Calculated properties

We ran GGA-PBEsol on K2SnCl6 in P21/c and found that its heat of formation is -1.52 eV/atom. Experimentally, K2SnCl6 (cubic, Fm-3m) has a formation enthalpy of -1482 kJ/mol.

When ZrTe2 in P63/mmc, No. 194 is calculated with DFT-LDA, the heat of formation is -0.82 eV/atom. Measurements on ZrTe2 (P-3m1) find a formation enthalpy of -294.1 kJ/mol (powder, 298.15 K, fluorine combustion calorimetry).

When CoNiSn2 in P-3m1, No. 164 is calculated with MACE-MPA-0 (machine-learned potential), the heat of formation is -0.10 eV/atom.

We ran r²SCAN on Hg3Al2S6 in R3 and found that its heat of formation is -0.66 eV/atom.

When CoPd3Ge2Si2 in Pm is calculated with WC (remark: doubtful: it includes the strain energy of another functional's geometry), the heat of formation is -0.51 eV/atom.

We ran DFT-LDA on W2MoReTe8 in Pm, No. 6 and found that its heat of formation is -0.04 eV/atom.

When Mo3P in I-42m is calculated with GGA-PBEsol, the heat of formation is -0.42 eV/atom.

We ran PBEsol+D3 on Li5ClBr4 in I4/mmm, No. 139 and found that its heat of formation is -1.90 eV/atom.

When Zn6GaAl3O12 in Cm is calculated with r²SCAN, the heat of formation is -2.21 eV/atom.

We ran DFT-LDA on Sb4PO4I in C2/m, No. 12 (remark: doubtful: it includes the strain energy of another functional's geometry) and found that its heat of formation is -0.99 eV/atom.

When Au3Cu3Sn2 in Amm2, No. 38 is calculated with PET-OMat-S (machine-learned potential), the heat of formation is -0.02 eV/atom.

When LaNiAl in Pnma is calculated with GGA-PBE, the heat of formation is -0.53 eV/atom.

When NaCu3O2 in R-3m is calculated with GGA-PBEsol (remark: doubtful), the heat of formation is -0.59 eV/atom.

When Ge11C in P3m1, No. 156 is calculated with GGA-PBEsol, the heat of formation is 0.23 eV/atom.

We ran MACE-MPA-0 (machine-learned potential) on Na2TaNbO6 in Pm, No. 6 (remark: doubtful) and found that its heat of formation is -2.68 eV/atom.

We ran GGA-PBEsol on Pb5SeTe4 in I4/mmm, No. 139 and found that its heat of formation is -0.39 eV/atom.

We ran vdW-DF-cx on MgCd3Zn2O6 in P3m1, No. 156 (remark: doubtful: it includes the strain energy of another functional's geometry) and found that its heat of formation is -1.46 eV/atom.

We ran GGA-PBEsol on In2Ga2AlP5 in R3m and found that its heat of formation is -0.33 eV/atom.

When Y2AlBN4 in Cm, No. 8 is calculated with MACE-MPA-0 (machine-learned potential), the heat of formation is -1.06 eV/atom.

We ran GGA-PBE on Pb2HfTiO6 in P4mm and found that its heat of formation is -2.39 eV/atom.

We ran DFT-LDA on NiCuAl in F-43m, No. 216 and found that its heat of formation is 0.02 eV/atom.

We ran GGA-PBE on LiNbO3 in R3 (R3 order with 43% unlike pairs) (remark: doubtful: it includes the strain energy of another functional's geometry) and found that its heat of formation is -2.47 eV/atom. Experiment gives LiNbO3 (R3c) a formation enthalpy of -1338 kJ/mol.

When TiCrRu2N2 in P4mm, No. 99 is calculated with PET-OMat-S (machine-learned potential), the heat of formation is 0.10 eV/atom.

When MnP-type NiGe is calculated with r²SCAN (remark: doubtful: it includes the strain energy of another functional's geometry), the heat of formation is -0.27 eV/atom.